First-principles data

compound & symmetry & system & theory & static dielectric constant & lab value \\
\hline
orthorhombic perovskite BiInO$_{3}$ & Pna2$_{1}$ & biaxially strained by -1.2% in the (001) plane & r²SCAN & 38 & BiInO3 (Pnma): static permittivity = 45 (film, impedance analyser) \\
I$_{4}$K$_{2}$NaTl & P2/m & - & r²SCAN & 8 & - \\
CsInO$_{4}$RbTl & P2/m & - & r2SCAN+D4 & 13 & - \\
CsRbHgTe & F-43m & - & GGA-PBEsol & 14 & - \\